Computed values

| Crystal | Symmetry | Case | Theory | Remark | Result | experiment |
|---|---|---|---|---|---|---|
| Ni₃PdSi₈ | Cmmm | - | DFT (r2SCAN) | - | density of states within about 0.4 eV of the Fermi level 0.272 states/eV per atom | - |
| Y₂GaScN₄ | P4̄2m | - | PET-OMat-S (machine-learned potential) | - | formation energy -1.20 eV per atom | - |
| SnRuSr₂O₆ | P4/mbm | - | MACE-MPA-0 (machine-learned potential) | - | volume 13.1 Å³ per atom | - |
| Pt₄TaS₁₀ | C2/m | biaxial ε∥ = -1%, (100) plane | PBE+D3(BJ) | - | longest distance from S to its first shell of neighbours 2.480 Å; strain normal to the (100) plane 0.906 % | - |
| Ba8Sb4OH2 | I4/mmm | - | DFT (r2SCAN) | - | volume 34.4 Å³ per atom | - |
| Sc₂YN₃ | P3̄m1 | - | revPBE | - | elastic constant C44 126.8 GPa; Poisson's ratio (Hill average) 0.194; longitudinal speed of sound in a polycrystal 8.537 km/s; transverse speed of sound in a polycrystal 5.261 km/s; elastic Debye temperature 739.0 K | - |
| Li2TaSbO6 | R-3 | - | HSE06@PBE | - | calculated smallest direct gap 5.095 eV | - |
| Zn₂Ca₃SrN₄ | Amm2 | biaxial ε∥ = +1.5%, (001) plane | DFT (r2SCAN) | - | hole mass (harmonic mean over directions) 0.813 m_e; energy relative to the unstrained cell 3.511 meV/atom; mean in-plane stress, positive in tension 2.269 GPa | - |
| BaSi | Cmcm | - | DFT (PBEsol) | - | density 4.573 g/cm³; mean distance to the nearest neighbour 2.908 Å; lattice constant a 4.939 Å; lattice constant b 11.94 Å; lattice constant c 4.075 Å; mean distance from the Ba site to its 15 nearest neighbours 3.758 Å | density 4.433 g/cm³ (X-ray), a = 5.028, b = 11.929, c = 4.131 Å (diffraction, on the paper's own axes) |
| NbTaC | P3m1 | ordered P3m1 structure with 17% unlike-atom pairs | DFT (PBE) | doubtful: it includes the strain energy of another functional's geometry | energy relative to the P3m1 order with 33% unlike pairs 0.854 meV/atom | - |
| GaInAsSb | Pmm2 | biaxial ε∥ = +0.8%, (100) plane | DFT (PBEsol) | - | longest distance from Sb to its first shell of neighbours 2.783 Å; strain normal to the (100) plane -0.515 % | - |
| TaNbSe3 | P21/m | - | rSCAN | - | density of states within about 0.2 eV of the Fermi level 0.397 states/eV per atom | - |
| SnSi₂Ge₃ | P3m1 | - | DFT (PBE) | - | lowest optical phonon at the zone centre (negative if imaginary) 51.50 cm⁻¹ | - |
| CoSi | Pnma | - | DFT-LDA | - | density 6.518 g/cm³; mean distance to the nearest neighbour 2.241 Å; lattice constant a 5.236 Å; lattice constant b 2.869 Å; lattice constant c 5.904 Å; mean distance from the Co site to its 10 nearest neighbours 2.459 Å | CoSi (cubic, P213): density 6.65 g/cm³ |
| ordered In₀.₅Al₀.₅N | I4̄2d | - | HSE06@PBE | - | calculated band gap 2.51 eV | In0.5Al0.5N (alloy, wurtzite, P63mc): optical gap 2.56 eV (film, sputtered on sapphire, degenerate n-type 10^20-10^21 cm-3, Burstein-Moss shifted) |
| Ti2CNb | R-3m | at 2 GPa | DFT (PBE) | - | density of states within about 0.2 eV of the Fermi level 1.036 states/eV per atom; mean Fermi velocity 2.734 10⁵ m/s | - |
| ordered Sn₀.₂₅Si₀.₇₅C | P3m1 | - | GFN1-xTB (tight binding) | - | volume 11.7 Å³ per atom | - |
| Sn3S4Se2 | P-3m1 | - | DFT (PBEsol) | - | hole mass (harmonic mean over directions) 0.690 m_e | - |
| ordered SnS₀.₅Se₀.₅ | Pmm2 | -1.5% [010] uniaxial strain, lateral dimensions fixed | LDA+SOC | - | calculated band gap 0.00 eV | - |
| ordered AlP₀.₅As₀.₅ | Ima2 | - | PET-OMAD-S (machine-learned potential) | - | volume 21.6 Å³ per atom | - |
| TiTaO₄ | Cmmm | with the lattice vectors of TaNbO₄ | DFT (PBE) | - | mean distance to the nearest neighbour 2.035 Å; mean distance from the Ti site to its 6 nearest neighbours 2.055 Å | - |
| α-FeF₃ | - | sheared by +3.38% between the [112̄0] and [11̄00] axes | DFT (PBEsol) | - | largest spin moment on one atom 4.004 μB; energy relative to the unstrained cell 1.972 meV/atom; shear stress 1.400 GPa | unstrained FeF3 (rhombohedral, R-3c): ordered moment 4.45 μB (for Fe, neutron diffraction) |
| TiSnPb₂O₆ | P4mm | biaxial ε∥ = -1%, (001) plane | DFT (PBEsol) | - | energy relative to the unstrained cell 1.856 meV/atom; mean in-plane stress, positive in tension -2.203 GPa | - |
| alpha-quartz GeO2 | P3121 | - | DFT (r2SCAN) | doubtful: it includes the strain energy of another functional's geometry | formation energy -1.72 eV per atom | formation enthalpy -554.6 kJ/mol, or -1.916 eV/atom (powder, 298 K, fluorine combustion calorimetry) |
| InGaAlP3 | Cm | - | HSE06@PBE | - | calculated band gap 2.24 eV | - |
| Co3Pd2Ni3 | Pm | - | r²SCAN+rVV10 | doubtful: it includes the strain energy of another functional's geometry | formation energy 0.09 eV per atom | - |
| WC-type MoN | - | - | SCAN | - | density of states at the Fermi level 0.531 states/eV per atom; mean Fermi velocity 6.513 10⁵ m/s | - |
| γ-CuBr | F-43m | - | DFT (PBEsol) | - | density 5.456 g/cm³; mean distance to the nearest neighbour 2.420 Å; lattice constant a 5.590 Å; shortest distance from Cu to another atom 2.420 Å | density 5.137 g/cm³ (γ, 289 K, pycnometry), a = 5.68 Å (cubic) |
| Ni₂CoFe | Pmm2 | biaxial ε∥ = +2.4%, (010) plane | WC | - | magnetic moment 1.41 μB per atom | - |
| defect chalcopyrite In₂ZnTe₄ | - | - | DFT (PBEsol) | - | lattice constant a 6.093 Å; lattice constant c 12.28 Å; density 5.868 g/cm³; mean distance to the nearest neighbour 2.696 Å | a = 6.122, c = 12.24 Å (defect chalcopyrite, 298 K), density 5.83 g/cm³ (defect chalcopyrite) |
| stannite GaZn₂CuS₄ | - | +1.5% [001] uniaxial strain, lateral dimensions fixed | DFT (PBEsol) | - | mean distance to the nearest neighbour 2.301 Å; shortest distance from Ga to its first shell of neighbours 2.300 Å; longest distance from Ga to its first shell of neighbours 2.300 Å | - |
| ScInAlN3 | C2/m | -1.2% biaxial strain in the (100) plane | DFT-LDA | - | lattice constant a 13.52 Å; lattice constant b 3.105 Å; lattice constant c 6.133 Å; density 6.048 g/cm³; mean distance to the nearest neighbour 2.104 Å; shortest distance from N to its first shell of neighbours 2.036 Å | - |